Q: What does r2SCAN give for Ba3NAs [Pm-3m] (-0.5% uniaxial strain along [111])?
A: The lattice constant a is 5.408 Å, the density is 5.258 g/cm³, the mean distance to the nearest neighbour is 2.927 Å, the shortest distance from As to its first shell of neighbours is 3.816 Å, the longest distance from As to its first shell of neighbours is 3.832 Å and the mean transverse strain is 0.130 %.

Q: What does PBE give for Fe [Fm-3m] (remark: doubtful)?
A: The volume is 10.3 Å³ per atom.
Experiment gives it a volume of 11.58 Å³/atom (diffraction).

Q: What does SevenNet-0+D3(BJ) (machine-learned potential) give for ordered In0.5Al0.5Sb [R3m] (-1% axial strain in the [0001] direction) (remark: without LO-TO splitting)?
A: The top optical phonon is 291 cm⁻¹.

Task: estimate the PBEsol result for RuCo3 [R-3m] (-3% equibiaxial strain in (0001)).
Answer: lattice constant a 2.459 Å, lattice constant c 24.63 Å, density 10.73 g/cm³, mean distance to the nearest neighbour 2.441 Å, shortest distance from Co to its first shell of neighbours 2.435 Å and longest distance from Co to its first shell of neighbours 2.557 Å

Task: estimate the GLLB-SC result for In2AlGaO6 [R3].
Answer: hole mass (harmonic mean over directions) 2.031 m_e

Task: estimate the vdW-DF result for CuF [I4/mmm].
Answer: net moment 0.00 μB per atom

Task: estimate the PBEsol result for TiBiRu2O6 [R3] (+3% equibiaxial strain in (11-20)).
Answer: density of states within about 0.2 eV of the Fermi level 0.502 states/eV per atom, spin polarisation near the Fermi level -45.83 %, largest spin moment on one atom 0.423 μB, energy relative to the unstrained cell 8.591 meV/atom and mean in-plane stress, positive in tension 5.061 GPa

Q: What does PBEsol give for AgCu2Al [R-3m] (pressure: 16 GPa)?
A: The density of states within about 0.2 eV of the Fermi level is 0.259 states/eV per atom.